{"compound": "CuTe", "space_group": "P3m1", "observed": "CuTe (Pmmn): volume = 22.45 Å³/atom (diffraction)", "method": "r²SCAN+D4", "mean atomic volume [Å³ per atom]": 23.4}
{"compound": "Hf3Co2CuInSb2", "space_group": "P3m1, #156", "method": "DFT-r2SCAN", "mean atomic volume [Å³ per atom]": 18.7}
{"compound": "NiCuZn2", "space_group": "Fm-3m, #225", "method": "DFT-r2SCAN", "mean atomic volume [Å³ per atom]": 12.0}
{"compound": "Pd7PtIn2Al2", "space_group": "Pmm2, #25", "method": "r²SCAN+rVV10", "mean atomic volume [Å³ per atom]": 15.2}
{"compound": "BaNbCN", "space_group": "P4/nmm, #129", "method": "DFT-PBEsol", "mean atomic volume [Å³ per atom]": 17.1}
{"compound": "CsCuHfTe3", "space_group": "Cmcm, #63", "method": "DFT-r2SCAN", "mean atomic volume [Å³ per atom]": 32.6}
{"compound": "Ni3CoTe8", "space_group": "R-3m, #166", "method": "DFT-r2SCAN", "mean atomic volume [Å³ per atom]": 25.0}
{"compound": "Mn17O4(AsO6)2(AsO4)4", "space_group": "P-1, #2", "method": "r²SCAN+U", "mean atomic volume [Å³ per atom]": 11.9}
{"compound": "PbHfGe4O12", "space_group": "C2/m, #12", "method": "r²SCAN+rVV10", "mean atomic volume [Å³ per atom]": 10.5}
{"compound": "Ru2TiAl", "space_group": "Pmma", "method": "DFT-r2SCAN", "mean atomic volume [Å³ per atom]": 13.8}
{"compound": "Sr2La5O3N4", "space_group": "I4/mmm, #139", "method": "r²SCAN+rVV10", "mean atomic volume [Å³ per atom]": 17.9}
{"compound": "NaHg2InS4", "space_group": "I-42m, #121", "method": "DFT-r2SCAN", "mean atomic volume [Å³ per atom]": 26.3}